Simulation summary

When Ge$_2$N$_4$Si [Cc, No. 9] ((100) biaxial strain, ε = +1.5%) is calculated with GGA-PBEsol, the lattice constant a is 6.673 Å, the b lattice parameter is 9.590 Å, the unit-cell parameter c is 5.874 Å, the crystallographic density D$_x$ is 4.989 g cm⁻³, the avg. NN distance r$_{NN}$ is 1.791 Å and the d$_{min}$(Ge–first shell) is 1.829 Å. We ran GGA-PBE on FeNi [C2/m, No. 12] (+1.6% [001] uniaxial strain) and found that its lattice constant a is 8.298 Å, its b lattice parameter is 2.505 Å, its unit-cell parameter c is 4.463 Å, its crystallographic density D$_x$ is 8.323 g cm⁻³, its avg. NN distance r$_{NN}$ is 2.456 Å and its d$_{min}$(Ni–first shell) is 2.456 Å. Experimentally, unstrained FeNi (tetrataenite, P4/mmm) has a density of 8.275 g/cm³ (calculated from cell). When S$_3$SnTeZr [P3m1, No. 156] ((0001) biaxial strain, ε = -1%) is calculated with PBE+D3(BJ), the lattice constant a is 3.683 Å, the unit-cell parameter c is 24.32 Å, the crystallographic density D$_x$ is 5.042 g cm⁻³, the avg. NN distance r$_{NN}$ is 2.628 Å, the d$_{min}$(Te–first shell) is 2.910 Å and the longest center-to-vertex distance in the Te coordination polyhedron is 2.932 Å. When Bi$_2$PbZn [P4/mmm, No. 123] is calculated with GGA-PBEsol, the lattice constant a is 3.898 Å, the unit-cell parameter c is 7.047 Å, the crystallographic density D$_x$ is 10.71 g cm⁻³ and the avg. NN distance r$_{NN}$ is 3.195 Å. We ran GGA-PBEsol on Cu$_2$S$_3$Sc$_2$Se [C2, No. 5] (pressurized to 1 GPa) and found that its lattice constant a is 12.45 Å, its b lattice parameter is 5.490 Å, its unit-cell parameter c is 5.313 Å, its crystallographic density D$_x$ is 3.923 g cm⁻³, its avg. NN distance r$_{NN}$ is 2.328 Å and its d$_{min}$(Sc–first shell) is 2.428 Å. When Ag$_2$AlCo [P3m1, No. 156] ((0001)-layered antiferromagnetic order) is calculated with GGA-PBE, the lattice constant a is 2.852 Å, the unit-cell parameter c is 8.724 Å, the crystallographic density D$_x$ is 8.150 g cm⁻³ and the avg. NN distance r$_{NN}$ is 2.603 Å. We ran GGA-PBE on Ca$_2$Co$_9$Mg [R3m, No. 160] and found that its lattice constant a is 4.985 Å and its unit-cell parameter c is 23.74 Å. When manganese disulfide (MnS$_2$) [Pa$\bar{3}$, No. 205] (non-spin-polarized) is calculated with GGA-PBEsol, the lattice constant a is 5.419 Å, the crystallographic density D$_x$ is 4.968 g cm⁻³ and the avg. NN distance r$_{NN}$ is 2.252 Å. In experiments on MnS2 (pyrite, Pa-3), the density is 3.4835 g/cm³ (293 K, X-ray lattice constant). When GaGe$_2$SbTe$_5$ [P3m1, No. 156] ((0001) biaxial strain, ε = +1%) is calculated with rev-vdW-DF2, the lattice constant a is 4.242 Å, the unit-cell parameter c is 16.53 Å, the crystallographic density D$_x$ is 6.283 g cm⁻³, the avg. NN distance r$_{NN}$ is 2.940 Å, the d$_{min}$(Ge–first shell) is 2.947 Å and the longest center-to-vertex distance in the Ge coordination polyhedron is 3.006 Å. When EuGeIn$_2$Si [I4mm, No. 107] is calculated with GGA-PBEsol, the lattice constant a is 4.325 Å, the unit-cell parameter c is 12.44 Å, the crystallographic density D$_x$ is 6.886 g cm⁻³ and the avg. NN distance r$_{NN}$ is 2.750 Å. We ran GGA-PBEsol on GeSiW [P4/mmm, No. 123] and found that its lattice constant a is 3.257 Å, its unit-cell parameter c is 8.014 Å, its crystallographic density D$_x$ is 11.12 g cm⁻³ and its avg. NN distance r$_{NN}$ is 2.629 Å. When Mg2ZnO3 [P-3m1] (-0.8% uniaxial strain along [0001]) is calculated with r²SCAN, the lattice constant a is 2.996 Å, the unit-cell parameter c is 7.247 Å, the crystallographic density D$_x$ is 4.774 g cm⁻³, the avg. NN distance r$_{NN}$ is 2.101 Å, the d$_{min}$(O–first shell) is 2.092 Å and the longest center-to-vertex distance in the O coordination polyhedron is 2.131 Å. We ran GGA-PBE on ordered Cd$_{0.25}$Zn$_{0.75}$Se [Cm, No. 8] (pressurized to 12 GPa) and found that its lattice constant a is 14.56 Å, its b lattice parameter is 3.889 Å, its unit-cell parameter c is 6.754 Å, its crystallographic density D$_x$ is 6.069 g cm⁻³ and its avg. NN distance r$_{NN}$ is 2.381 Å. When Pt3PdZn4 [Pmm2] is calculated with GGA-PBEsol, the lattice constant a is 3.820 Å, the b lattice parameter is 3.949 Å, the unit-cell parameter c is 7.488 Å, the crystallographic density D$_x$ is 14.01 g cm⁻³, the avg. NN distance r$_{NN}$ is 2.615 Å and the d$_{min}$(Pd–first shell) is 2.599 Å. When C$_2$DyMn$_8$Tb [P6/mmm, No. 191] is calculated with GGA-PBE, the lattice constant a is 5.152 Å and the unit-cell parameter c is 6.794 Å. When B$_3$Eu$_2$Ni$_4$Pt [P4/mbm, No. 127] is calculated with PBE+U, the lattice constant a is 8.589 Å and the unit-cell parameter c is 4.179 Å. When KNiO$_7$V$_2$ [P2/c, No. 13] is calculated with PBE+U, the lattice constant a is 8.226 Å, the b lattice parameter is 4.933 Å, the unit-cell parameter c is 6.935 Å and the β (conventional cell) is 101.0 deg. When nickel monoaluminide (NiAl) [R$\bar{3}$m, No. 166] ((0001) biaxial strain, ε = +4.5%) is calculated with GGA-PBEsol, the lattice constant a is 2.822 Å, the unit-cell parameter c is 11.31 Å, the crystallographic density D$_x$ is 5.470 g cm⁻³, the avg. NN distance r$_{NN}$ is 2.492 Å, the d$_{min}$(Al–first shell) is 2.492 Å and the longest center-to-vertex distance in the Al coordination polyhedron is 2.822 Å. Measurements on unstrained NiAl (Pm-3m) find a density of 5.86 g/cm³. When FeB-type NiY [Pnma, No. 62] is calculated with GGA-PBEsol, the lattice constant a is 7.039 Å, the b lattice parameter is 4.068 Å, the unit-cell parameter c is 5.397 Å, the crystallographic density D$_x$ is 6.344 g cm⁻³, the avg. NN distance r$_{NN}$ is 2.658 Å and the d$_{min}$(Ni–first shell) is 2.480 Å. Experimentally, it has a = 7.12 Å (single crystal, single-crystal rotation and Weissenberg X-ray photographs, on the paper's own axes). We ran GGA-PBEsol on PtSnS [P213] and found that its lattice constant a is 6.111 Å, its crystallographic density D$_x$ is 10.07 g cm⁻³, its avg. NN distance r$_{NN}$ is 2.494 Å, its d$_{min}$(S–first shell) is 2.469 Å and its longest center-to-vertex distance in the S coordination polyhedron is 2.544 Å. Experimentally, PtSnS (orthorhombic) has a density of 10.06 g/cm³ (X-ray density). When Co$_2$MnPb$_2$Ru [P$\bar{3}$m1, No. 164] (+1.5% [1$\bar{1}$00] uniaxial strain) is calculated with GGA-PBE, the lattice constant a is 4.455 Å, the unit-cell parameter c is 5.639 Å, the crystallographic density D$_x$ is 11.91 g cm⁻³, the avg. NN distance r$_{NN}$ is 2.677 Å, the d$_{min}$(Pb–first shell) is 2.635 Å and the longest center-to-vertex distance in the Pb coordination polyhedron is 3.085 Å. We ran GGA-PBE on ordered TiGe$_{0.25}$Si$_{1.75}$ [C2, No. 5] (-1.2% [001] uniaxial strain) and found that its lattice constant a is 4.856 Å, its b lattice parameter is 8.309 Å, its unit-cell parameter c is 8.502 Å, its crystallographic density D$_x$ is 4.460 g cm⁻³, its avg. NN distance r$_{NN}$ is 2.526 Å and its d$_{min}$(Ge–first shell) is 2.567 Å. When Au$_2$P$_2$Pb [Cmcm, No. 63] ((010) biaxial strain, ε = +1.5%) is calculated with GGA-PBE, the lattice constant a is 3.367 Å, the b lattice parameter is 11.45 Å, the unit-cell parameter c is 11.50 Å, the crystallographic density D$_x$ is 9.935 g cm⁻³, the avg. NN distance r$_{NN}$ is 2.436 Å and the d$_{min}$(P–first shell) is 2.255 Å. In the lab, Au2P2Pb (Cmcm) shows a = 3.236, b = 11.371, c = 11.218 Å (X-ray diffraction, on the paper's own axes). When CoF$_7$RbSn [Cmcm, No. 63] is calculated with PBE+U, the lattice constant a is 6.516 Å, the b lattice parameter is 10.99 Å and the unit-cell parameter c is 8.303 Å. We ran r²SCAN on ordered In$_{0.6}$Al$_{0.4}$As [Cm, No. 8] and found that its lattice constant a is 13.88 Å, its b lattice parameter is 4.190 Å, its unit-cell parameter c is 10.28 Å, its crystallographic density D$_x$ is 4.929 g cm⁻³, its avg. NN distance r$_{NN}$ is 2.528 Å and its β (conventional cell) is 119.4 deg. We ran GGA-PBE on a 2D sheet of S$_8$Sn$_3$Zr and found that its lattice constant a is 3.685 Å, its b lattice parameter is 12.86 Å, its avg. NN distance r$_{NN}$ is 2.581 Å and its distance between the outermost atomic planes is 3.008 Å. We ran GGA-PBE on RbLaS2 [R-3m, No. 166] (biaxially strained by +2% in the (0001) plane) and found that its lattice constant a is 4.411 Å, its unit-cell parameter c is 22.71 Å, its crystallographic density D$_x$ is 3.755 g cm⁻³, its avg. NN distance r$_{NN}$ is 3.067 Å, its d$_{min}$(La–first shell) is 2.944 Å and its longest center-to-vertex distance in the La coordination polyhedron is 2.944 Å. When unstrained RbLaS2 (α-NaFeO2 type, R-3m) is measured, a = 4.292, c = 22.89 Å (X-ray diffraction). We ran rev-vdW-DF2 on CdI2-type iron(II) bromide (+2% [11$\bar{2}$0] uniaxial strain) and found that its lattice constant a is 3.679 Å, its unit-cell parameter c is 6.182 Å, its crystallographic density D$_x$ is 4.883 g cm⁻³, its avg. NN distance r$_{NN}$ is 2.593 Å, its d$_{min}$(Fe–first shell) is 2.593 Å and its longest center-to-vertex distance in the Fe coordination polyhedron is 2.617 Å. As measured, unstrained FeBr2 (CdI2 type, P-3m1) has a density of 4.64 g/cm³. As measured, unstrained FeBr2 (hexagonal, P-3m1) has a = 3.74, c = 6.171 Å. When Cl$_3$I$_3$Na$_2$Pb$_2$ [P$\bar{4}$m2, No. 115] is calculated with GGA-PBE, the lattice constant a is 5.816 Å, the unit-cell parameter c is 12.63 Å, the crystallographic density D$_x$ is 3.683 g cm⁻³, the avg. NN distance r$_{NN}$ is 3.145 Å, the d$_{min}$(I–first shell) is 3.087 Å and the longest center-to-vertex distance in the I coordination polyhedron is 4.112 Å. When Fe2InO4 [R-3m] (+3% biaxial strain in the (0001) plane) is calculated with GGA-PBEsol, the lattice constant a is 3.469 Å, the unit-cell parameter c is 24.52 Å, the crystallographic density D$_x$ is 5.663 g cm⁻³, the avg. NN distance r$_{NN}$ is 2.017 Å, the d$_{min}$(Fe–first shell) is 1.968 Å and the longest center-to-vertex distance in the Fe coordination polyhedron is 2.111 Å. Experimentally, unstrained Fe2InO4 ((1,1)-type, R-3m) has a = 3.33 Å. We ran GGA-PBE on ZrNbCN [P4mm] (+3% biaxial strain in the (001) plane) and found that its lattice constant a is 3.317 Å, its unit-cell parameter c is 18.00 Å, its crystallographic density D$_x$ is 7.050 g cm⁻³, its avg. NN distance r$_{NN}$ is 2.231 Å, its d$_{min}$(N–first shell) is 2.216 Å and its longest center-to-vertex distance in the N coordination polyhedron is 2.346 Å. We ran r²SCAN on CGe$_3$ [P2/m, No. 10] ((001) biaxial strain, ε = +1.2%) and found that its lattice constant a is 6.082 Å, its b lattice parameter is 3.660 Å, its unit-cell parameter c is 6.409 Å, its crystallographic density D$_x$ is 5.353 g cm⁻³, its avg. NN distance r$_{NN}$ is 2.029 Å and its d$_{min}$(C–first shell) is 1.508 Å.